crystal	space group	system	method	remark	result	experiment
AlB2-type MgB2	P6/mmm	+3% uniaxial strain along [11-20]	r2SCAN	-	electronic density of states near the Fermi level (within about 0.2 eV) 0.224 states/eV per atom; mean Fermi speed 8.635 10⁵ m/s; E(ε) − E(0) 11.52 meV/atom; stress along the uniaxial loading direction (positive for tension) 12.41 GPa	-
Be₂CdZn₂S₅	R3m	(112̄0) in-plane biaxial strain of +1%	HSE06	-	theoretical direct gap Eg,dir 3.101 eV; E(ε) − E(0) 1.772 meV/atom; average in-plane stress (tensile positive) 1.512 GPa	-
ordered Hg₀.₃₇₅Zn₀.₆₂₅S₀.₆₂₅Se₀.₃₇₅	P3m1	-	PBEsol	-	elastic constant C44 18.78 GPa; VRH Poisson's ratio 0.345; isotropic aggregate VP 3.914 km s⁻¹; S-wave velocity of the polycrystalline material 1.905 km s⁻¹; Debye characteristic temperature from elastic data 225.7 K	-
ordered Mg₀.₂₅Cd₀.₇₅S₀.₂₅Se₀.₇₅	R3m	(0001) in-plane biaxial strain of +2%	r2SCAN	-	lowest optical-branch frequency at the BZ center (negative for an imaginary mode) 30.55 cm-1	-
BaNa₂Y	P4/mmm	lattice fixed to that of BaCa₂Y	rMS-RPBEl	-	electronic density of states near the Fermi level (within about 0.2 eV) 1.657 states/eV per atom; mean Fermi speed 2.363 10⁵ m/s	-
Ag₃As₁₁	Cm	(001) in-plane biaxial strain of +2%	HSE06	-	theoretical energy gap 0.89 eV	-
CeFeGe₃	I4mm	[001] axis strained uniaxially by +2%	WC	doubtful: the average over energy may be far from the value at the Fermi level itself, and can even change the other way	electronic density of states near the Fermi level (within about 0.2 eV) 1.149 states/eV per atom	-
InGa₂Al₃As₆	Pmm2	-	HSE06	-	theoretical direct gap Eg,dir 1.655 eV	-
CsYTeSe	R3m	-	HSE06	-	theoretical energy gap 2.16 eV	-
ZrMo₂O₈	Pmn2₁	(001) in-plane biaxial strain of +1.6%	B1WC	-	theoretical energy gap 4.60 eV	-
Sr₂PbS₃	P3̄m1	-	PET-MAD-S 1.6 (machine-learned potential)	-	lowest optical-branch frequency at the BZ center (negative for an imaginary mode) 46.94 cm-1; lattice thermal conductivity (κxx + κyy + κzz)/3 at 300 K 1.984 W/(m K); κph(300 K) perpendicular to the c axis 2.246 W/(m K); c-axis component of the lattice thermal conductivity tensor at 300 K 1.459 W/(m K); lattice thermal conductivity (κxx + κyy + κzz)/3 at 300 K with one isotope per element 1.990 W/(m K)	-
LaTi₂Mn₃	P4/mmm	-	r2SCAN+SOC	doubtful	theoretical energy gap 0.00 eV	-
CuTaN2	I41/amd	-	PBEsol	-	atomic volume 10.9 A^3/atom	CuTaN2 (R-3m): volume 12.38 Å³/atom (293 K, diffraction)
VNbWC3	I4mm	+0.5% uniaxial strain along [100]	PET-MAD-S 1.6 (machine-learned potential)	-	E(ε) − E(0) 0.237 meV/atom; stress along the uniaxial loading direction (positive for tension) 1.503 GPa	-
moganite (SiO₂)	-	(010) in-plane biaxial strain of +1.5%	PBEsol	-	E(ε) − E(0) 1.304 meV/atom; average in-plane stress (tensile positive) 1.027 GPa	-
Ag₈Al	I4/mmm	(110) in-plane biaxial strain of -1.5%	r2SCAN	-	lowest optical-branch frequency at the BZ center (negative for an imaginary mode) 82.45 cm-1	-
Na₂SnZrTe₄	P2/m	-	HSE06	-	atomic volume 30.7 A^3/atom	-
ordered Sc₀.₆In₀.₂Al₀.₂N	R3m	-	MS1	-	atomic volume 11.2 A^3/atom	-
MgSiPSb	I2₁2₁2₁	lattice fixed to that of MgSiPAs	evGW@r2SCAN	-	theoretical direct gap Eg,dir 1.184 eV	-
Y2O3	Pbcn	at 15 GPa	r2SCAN	-	total (electronic + ionic) dielectric constant 16.6	Y2O3 (Ia-3): static permittivity 15 (gate dielectric)
Mg₂ZrN₂	P3̄m1	-3% [0001] uniaxial strain, lateral dimensions fixed	HSE06	-	theoretical energy gap 0.00 eV	-
ordered In₀.₄Ga₀.₆P₀.₄As₀.₆	Imm2	(001) in-plane biaxial strain of +2%, no out-of-plane cell relaxation	r2SCAN	without LO-TO splitting	highest optical phonon frequency at Γ 332 cm-1	-
HfVPt₂	Imma	-	r2SCAN	-	V–neighbour distance averaged over the 10 closest atoms 2.820 Å	-
LaFeC	P4/nmm	-	r2SCAN	-	electronic density of states near the Fermi level (within about 0.4 eV) 0.962 states/eV per atom; maximum phonon frequency at Γ (simulation cell) 561.7 cm-1	-